First-principles data

| compound | space group | case | method | remark | highest zone-center phonon [cm⁻¹] | observed |
|---|---|---|---|---|---|---|
| NaGeO6I | P312, #149 | -3% equibiaxial strain in (0001), other strain components zero | PET-OMat-S (machine-learned potential) | without LO-TO splitting | 701 | - |
| PbBi2S4 | R-3m, #166 | - | rVV10 | without LO-TO splitting | 243 | - |
| BaAu2GeTe4 | I222, #23 | - | PET-MAD-S 1.6 (machine-learned potential) | doubtful: it relaxed to a cell whose proportions differ from the given one's by over 8%; without LO-TO splitting | 220 | - |
| MgTaNi2 | P4/mmm | - | SevenNet-l3i5 (machine-learned potential) | without LO-TO splitting | 228 | - |
| GeSi2 | I-4m2, #119 | - | PET-OMAD-S (machine-learned potential) | without LO-TO splitting | 474 | - |
| scheelite-type YAsO4 | I41/a | - | DFT-PBEsol | without LO-TO splitting | 801 | YAsO4 (I41/amd): highest zone-centre phonon 888 cm⁻¹ (powder, Raman) |
| IrB4 | R-3m, #166 | - | DFT-PBEsol | without LO-TO splitting | 946 | - |
| K3LuTa2O8 | P-3m1, #164 | same cell size and shape as K3LuV2O8 | DFT-PBEsol | without LO-TO splitting | 938 | - |
| TiSnO4 | I41/amd | - | DFT (r2SCAN) | without LO-TO splitting | 904 | - |
| Cd3HgZn2Te6 | P3m1, #156 | - | DFT (r2SCAN) | without LO-TO splitting | 187 | - |
| Fe3Pb | P63/mmc, #194 | - | MACE-MPA-0 (machine-learned potential) | without LO-TO splitting | 202 | - |
| Gd2MnCo2 | Immm, #71 | - | MACE-MPA-0 (machine-learned potential) | not the ground state; without LO-TO splitting | 202 | - |
| In2SrF4 | I4/mmm, #139 | - | vdW-DF-cx | without LO-TO splitting | 343 | - |
| L10 NiFe | P4/mmm, #123 | shear strain of +3.6% between the [001] and [100] directions | DFT-PBEsol | without LO-TO splitting | 304 | - |
| titanium monoxide (TiO) | P-62m, #189 | (10-10)-plane biaxial strain: -1.6% | PET-MAD-S 1.6 (machine-learned potential) | without LO-TO splitting | 607 | - |
| Cd4Zn4S7Se | P3m1, #156 | same cell size and shape as Mg4Zn4S7Se | DFT (r2SCAN) | without LO-TO splitting | 364 | - |
| NiAlGe | F-43m, #216 | +2.4% strain along the [110] axis, no transverse cell relaxation | rev-vdW-DF2 | without LO-TO splitting | 259 | - |
| Sn3S4Se2 | C2/m | - | DFT (LDA) | without LO-TO splitting | 319 | - |
| Sc3Ni2Zn | P4/mmm, #123 | (100)-plane biaxial strain: +1.2% | DFT-PBEsol | without LO-TO splitting | 265 | - |
| SnHfSiGeO7 | P1, #1 | - | DFT (r2SCAN) | without LO-TO splitting | 953 | - |
| LaY2NC2 | P-3m1, #164 | - | PET-OMAD-S (machine-learned potential) | without LO-TO splitting | 569 | - |
| BaScAgS2Se | Cmcm, #63 | external pressure of 2 GPa | DFT-PBEsol | without LO-TO splitting | 311 | - |
| Nb5In3 | Cmmm | - | hybrid DFT (HSE06) | without LO-TO splitting | 247 | - |
| SrCd2O3 | Immm, #71 | - | DFT (r2SCAN) | without LO-TO splitting | 560 | - |